DFT results

## Zn2Ti3O8 (R-3m)
DFT-r2SCAN results
ρ: 4.61 g/cc
decomposition energy (negative if stable): 92 meV atom⁻¹
E_coh per atom: 5.79 eV/atom
measured: ZnTi1.5O4 (alloy, spinel, Fd-3m): density = 4.52 g/cm³ (X-ray density)

## Ca5Ge3 (I4/mcm)
a learned potential, at 300 K with vibrations, on a structure that the potential relaxed and DFT didn't results
volume at 300 K from a machine-learned potential including vibrational effects: 27.58 Å3/atom
measured: volume = 27.69 Å³/atom (diffraction)